First-principles data

Li2SnN2 (P-3m1) by r2SCAN+rVV10 => density ρ 5.38 g cm⁻³, formation energy ΔEcp relative to the most competing phases -81 meV atom⁻¹, cohesive energy (E_coh) 3.69 eV atom⁻¹
orthorhombic TaLaCs4P4 (I222) by r²SCAN => volume 40.1 Å³ per atom
triclinic Fe5O5F3 (P1) by r2SCAN+U => volume 11.9 Å³ per atom
orthorhombic UPS (Pmma) by r²SCAN => density ρ 8.22 g cm⁻³, formation energy ΔEcp relative to the most competing phases -88 meV atom⁻¹, cohesive energy (E_coh) 5.42 eV atom⁻¹, density of states at the Fermi energy 0.51 per eV per atom
tetragonal Rb2SbCl6 (P4/mmm) by r²SCAN => r2SCAN electronic dielectric constant 4.49
tetragonal Co2Fe2La (I4/mmm) by PBE => E_form 0.02 eV atom⁻¹
CaMgSn (Pnma) by r²SCAN => energy release (−ΔE) on reactive uptake of O2 10.99 eV per molecule, O2 uptake by weight in the first reaction step 8.7 %
Li2Te (P63/mmc) by an optimally tuned hybrid (PBE-based) => optimally tuned short-range exact-exchange fraction 44.3 %, spatial spread of the Wannier orbital on which the hybrid functional is tuned 2.88 Å²
rhombohedral EuCaO2 (R-3m) by PBE => density ρ 6.10 g cm⁻³, formation energy ΔEcp relative to the most competing phases 35 meV atom⁻¹, cohesive energy (E_coh) 5.36 eV atom⁻¹, density of states at the Fermi energy 0.41 per eV per atom
tetragonal AlBe2F7 (P-4m2) by r²SCAN => volume 11.5 Å³ per atom
perovskite cerium tantalum nitride (Pnma) by r²SCAN => magnetic moment per atom 0.00 μB per atom
rhombohedral Ti3Co3SbTe3 (R3m) by r2SCAN+rVV10 => E_form -0.63 eV atom⁻¹
orthorhombic Mo2WB2 (Cmmm) by r²SCAN => modulus of rigidity 192.5 GPa, E-modulus 482 GPa
monoclinic AuLu17Sr6O32 (Pm) by HSE06 => E_form -3.33 eV atom⁻¹
La2UO6 (Immm) by r²SCAN => E_form -3.67 eV atom⁻¹
Sc3Hg4C (Immm) by r²SCAN => density ρ 9.68 g cm⁻³, formation energy ΔEcp relative to the most competing phases 29 meV atom⁻¹, cohesive energy (E_coh) 3.08 eV atom⁻¹, density of states at the Fermi energy 0.66 per eV per atom
tetragonal HgY2Ge2 (P4/mbm) by r²SCAN => theoretical energy band gap 0.00 eV
orthorhombic europium(III) bromide (EuBr3) (Cmcm) by r²SCAN => volume 31.2 Å³ per atom
monoclinic scandium niobate (ScNbO4) (Cm) by r2SCAN+U => theoretical direct gap Eg^dir 2.79 eV; vs measured: ScNbO4 (monoclinic wolframite-type, P2/c): band gap = 4.8 eV (powder, UV-vis diffuse reflectance)
orthorhombic ThCaF6 (Cmmm) by PBEsol => E_form -4.06 eV atom⁻¹
tetragonal beryllium phosphide (Be3P2) (P42/nmc) by r2SCAN+rVV10 => magnetic moment per atom 0.00 μB per atom
rhombohedral Os6HfGd2 (R-3m) by r²SCAN => bulk modulus K 238 GPa
tetragonal Bi2LuO4Br (P4/mmm) by r2SCAN+rVV10 => density ρ 9.11 g cm⁻³, formation energy ΔEcp relative to the most competing phases -59 meV atom⁻¹, cohesive energy (E_coh) 5.03 eV atom⁻¹
tetragonal TlRbTe2 (I4/mcm) by PBE => density ρ 5.74 g cm⁻³, formation energy ΔEcp relative to the most competing phases 43 meV atom⁻¹, cohesive energy (E_coh) 2.43 eV atom⁻¹